crystal & space group & case & functional & remark & result & measured \\
\hline
AsOF & #9 & substitutional germanium on the arsenic site (Ge$_{\mathrm{As}}$), 1 in every 12 substituted & PBEsol & - & theoretical largest energy gap near the Fermi level 2.318 eV; theoretical HOMO-LUMO gap 1.187 eV & - \\
In3GaN2As2 & Cm & neutral In vacancy (next to 1 N), 48-atom cell & r2SCAN50 & doubtful & theoretical largest energy gap near the Fermi level 1.200 eV; theoretical HOMO-LUMO gap 1.200 eV; total magnetic moment per cell 1 Bohr magnetons & - \\
tetragonal LaVO4 & I41/amd & W substituting for V, 25% W & vdW-DF-cx+U & - & theoretical largest energy gap near the Fermi level 2.681 eV; theoretical HOMO-LUMO gap 0.000 eV & undoped LaVO4 (monoclinic monazite, P21/c): band gap = 3.4 eV (powder, 300 K, diffuse reflectance) \\
Pb3O4 & P42/mbc & Cr substituting for Pb (6-fold site), 1 in 12 & LDA & doubtful & theoretical largest energy gap near the Fermi level 0.212 eV & undoped Pb3O4 (red lead, P42/mbc): band gap = 2.25 eV \\
AgHg$_2$GaS$_4$ & #121 & substitutional copper on the silver site (Cu$_{\mathrm{Ag}}$), 1 in every 4 substituted & revM06 & - & theoretical largest energy gap near the Fermi level 2.654 eV; theoretical HOMO-LUMO gap 2.654 eV & - \\
Sc$_6$TeO$_{12}$ & #148 & substitutional titanium on the scandium site (Ti$_{\mathrm{Sc}}$), 1 in every 12 substituted & HSE06 & - & theoretical largest energy gap near the Fermi level 2.603 eV; theoretical HOMO-LUMO gap 1.357 eV; total magnetic moment per cell 1 Bohr magnetons; largest atomic spin magnetic moment 0.160 Bohr magnetons & - \\
GaAl$_6$P$_2$As$_5$ & #160 & neutral arsenic vacancy defect (Vac$_{\mathrm{As}}$) (site 1 of 5), supercell size: 42 atoms & r2SCAN+D3(BJ) & doubtful: the moment doesn't fit the electron count, so bands are partly filled on this k-mesh & theoretical largest energy gap near the Fermi level 0.514 eV; theoretical HOMO-LUMO gap 0.000 eV & - \\
Ca$_2$SnO$_4$ & #55 & substitutional barium on the calcium site (Ba$_{\mathrm{Ca}}$), 1 in every 8 substituted & PBEsol & - & theoretical largest energy gap near the Fermi level 2.565 eV; theoretical HOMO-LUMO gap 2.565 eV & undoped Ca2SnO4 (Pbam): band gap = 5.05 eV \\
4H-SiC & #186 & substitutional niobium on the silicon site (Nb$_{\mathrm{Si}}$) (site 1 of 2), 1 in every 16 substituted & r2SCAN+rVV10 & - & theoretical largest energy gap near the Fermi level 2.030 eV; theoretical HOMO-LUMO gap 0.000 eV & undoped SiC (4H, P63mc): band gap = 3.2 eV (scanning tunnelling spectroscopy) \\
Na$_2$CaP$_2$O$_7$ & #2 & neutral phosphorus vacancy defect (Vac$_{\mathrm{P}}$) (site 1 of 2), supercell size: 48 atoms & HSE06 & doubtful & theoretical largest energy gap near the Fermi level 2.785 eV & - \\
tetragonal GeS$_2$ & #122 & - & rMS-RPBEl & - & theoretical largest energy gap near the Fermi level 2.831 eV; theoretical HOMO-LUMO gap 2.831 eV & GeS2 (amorphous): optical gap = 3.07 eV (298 K, Tauc gap) \\
Ga3AlN4 & Fmm2 & neutral O interstitial, 32-atom cell & vdW-DF3-opt2 & - & theoretical largest energy gap near the Fermi level 1.829 eV; theoretical HOMO-LUMO gap 1.829 eV & Al0.25Ga0.75N (alloy, amorphous): optical gap = 4.1 eV (film, from transmission cutoff near 300 nm, UV-visible transmission) \\
AlSb & #136 & neutral interstitial helium (He$_{\mathrm{i}}$), supercell size: 32 atoms & DD-RSH-CAM & - & theoretical largest energy gap near the Fermi level 1.364 eV; theoretical HOMO-LUMO gap 1.364 eV & undoped AlSb (phase not stated): band gap = 1.6 eV (indirect, conduction minimum at X) \\
InAl$_4$N$_2$P$_3$ & #160 & substitutional arsenic on the phosphorus site (As$_{\mathrm{P}}$) (site 2 of 3), with 8.33% arsenic & HISS & - & theoretical largest energy gap near the Fermi level 0.908 eV; theoretical HOMO-LUMO gap 0.908 eV & - \\
Ga$_2$Al$_3$BN$_6$ & #146 & substitutional mercury on the gallium site (Hg$_{\mathrm{Ga}}$) (site 2 of 2), 1 in every 8 substituted & M08-SO & - & theoretical largest energy gap near the Fermi level 4.376 eV; theoretical HOMO-LUMO gap 0.000 eV; total magnetic moment per cell 1 Bohr magnetons; largest atomic spin magnetic moment 0.186 Bohr magnetons & - \\
Ba$_2$ZrGeO$_6$ & #225 & neutral interstitial copper (Cu$_{\mathrm{i}}$), supercell size: 40 atoms & AK13 & doubtful: the moment doesn't fit the electron count, so bands are partly filled on this k-mesh & theoretical largest energy gap near the Fermi level 2.390 eV; theoretical HOMO-LUMO gap 0.000 eV & - \\